First-principles data

LuAg2 in I4/mmm was studied in vdW-DF2, where its volume per atom equals 23 Å3/atom.
Cs2Cd3Te4 in Ibam was studied in HSE06+D3, where its volume per atom equals 36 Å3/atom. Experiment gives Cs2Cd3Te4 (Ibam) a volume of 37.08 Å³/atom (diffraction).
Mn5Si3-type Zr5Si3 in P6_3/mcm, hexagonal was studied in BEEF-vdW, where its volume per atom equals 19 Å3/atom. Experiment gives it a volume of 18.71 Å³/atom (diffraction).
Within r2SCAN0, alpha-cobalt in P6_3/mmc, hexagonal is found to have a volume per atom of 13 Å3/atom. In experiments on it, the volume is 11.07 Å³/atom (diffraction).
Within r2SCANh, ThSi2 (thorium disilicide) in P6/mmm, hexagonal is found to have a volume per atom of 20 Å3/atom. When it is measured, the volume is 19.35 Å³/atom (diffraction).
kotoite-type nickel orthoborate was studied in hybrid DFT (HSE06), where its volume per atom equals 9 Å3/atom. In experiments on Ni3(BO3)2 (Pnnm), the volume is 9.07 Å³/atom (diffraction).
Th2S3 (thorium sesquisulfide) in Pnma, orthorhombic was studied in r2SCAN+rVV10, where its volume per atom equals 23 Å3/atom. Experimentally, it has a volume of 23.61 Å³/atom (diffraction).
Within r2SCAN+D4, Rh2FeSn in I4/mmm is found to have a volume per atom of 15 Å3/atom.
chalcopyrite silver aluminum telluride was studied in B3LYP, where its volume per atom equals 32 Å3/atom. In experiments on AgAlTe2 (I-42d), the volume is 29.31 Å³/atom (diffraction).
Heusler Mn2VGa in Fm-3m was studied in DFT (r2SCAN), where its volume per atom equals 14 Å3/atom. Experimentally, it has a volume of 14.15 Å³/atom (diffraction).
antigorite m = 17 (Mg48Si34O147H62) was studied in r2SCAN+D3, where its volume per atom equals 10 Å3/atom.
CoP2 in P21/c was studied in rVV10, where its volume per atom equals 14 Å3/atom.
Within revTPSS, monazite-type lanthanum vanadate is found to have a volume per atom of 14 Å3/atom. Experimentally, it has a volume of 13.91 Å³/atom (diffraction).
Within r2SCAN+rVV10, Tl3CuNb2Se12 in P21/c is found to have a volume per atom of 26 Å3/atom. Experimentally, Tl3CuNb2Se12 (P21/c) has a volume of 26.09 Å³/atom (175 K, diffraction).
PbB4O7 (lead tetraborate) in Pmn2_1, orthorhombic was studied in SCAN, where its volume per atom equals 9 Å3/atom. In the lab, it shows a volume of 8.58 Å³/atom (293 K, diffraction).
Rb3Sb2Br9 in P-3m1, trigonal was studied in AM05, where its volume per atom equals 38 Å3/atom. In the lab, it shows a volume of 37.89 Å³/atom (diffraction).
Pb3BiP3O12 in Cc, monoclinic was studied in revPBE, where its volume per atom equals 16 Å3/atom.
AsI3 (arsenic triiodide) in R-3, rhombohedral was studied in vdW-DF3-opt2 (remark: it relaxed far from the starting structure), where its volume per atom equals 36 Å3/atom. In the lab, AsI3 (R-3) shows a volume of 40.19 Å³/atom (diffraction).
Within HSEsol, Bi2Ge3O9 in P63/m is found to have a volume per atom of 15 Å3/atom. Experimentally, it has a volume of 14.86 Å³/atom (diffraction).
Within HSEsol, diyttrium carbide electride is found to have a volume per atom of 23 Å3/atom. When Y2C (R-3m) is measured, the volume is 22.71 Å³/atom (diffraction).
Within optB88-vdW, dolomite CaMg(CO3)2 in R-3 is found to have a volume per atom of 11 Å3/atom. In experiments on it, the volume is 10.71 Å³/atom (diffraction).
D022 TaAl3 in I4/mmm was studied in r2SCAN+D3, where its volume per atom equals 15 Å3/atom. In experiments on it, the volume is 15.75 Å³/atom (293 K, diffraction).
NaInTe2O6 in Pbca, orthorhombic was studied in hybrid DFT (HSE06), where its volume per atom equals 15 Å3/atom. When NaInTe2O6 (Pbca) is measured, the volume is 14.96 Å³/atom (298 K, diffraction).
NZP-type RbTi2P3O12 was studied in r2SCAN, at 300 K with vibrations, where its volume per atom equals 13 Å3/atom. When it is measured, the volume is 12.97 Å³/atom (295 K, diffraction).
InMnCu2 in Fm-3m, cubic was studied in DFT (r2SCAN), where its volume per atom equals 15 Å3/atom. As measured, it has a volume of 15.02 Å³/atom (diffraction).
Within BEEF-vdW, chalcopyrite lithium indium telluride is found to have a volume per atom of 35 Å3/atom.
Within DFT (r2SCAN), Sn2BaS5 in Pccn, orthorhombic is found to have a volume per atom of 26 Å3/atom. When it is measured, the volume is 25.21 Å³/atom (293 K, diffraction).
Sb2O5 (antimony(V) oxide) in C2/c, monoclinic was studied in DFT (PBEsol), where its volume per atom equals 12 Å3/atom. Experimentally, it has a volume of 11.37 Å³/atom (diffraction).
Within vdW-DF2, spinel cadmium indate in Fd-3m, cubic is found to have a volume per atom of 15 Å3/atom. Measurements on CdIn2O4 (Fd-3m) find a volume of 13.75 Å³/atom (diffraction).
Within HSEsol, InSmBa2Te5 in Cmc2_1, orthorhombic is found to have a volume per atom of 36 Å3/atom. When it is measured, the volume is 35.76 Å³/atom (153 K, diffraction).
Within vdW-DF2, cadmium thiogallate (CdGa2S4) is found to have a volume per atom of 25 Å3/atom. When it is measured, the volume is 22.37 Å³/atom (diffraction).
α-bismuth was studied in vdW-DF-cx, where its volume per atom equals 35 Å3/atom. As measured, it has a volume of 35.38 Å³/atom (diffraction).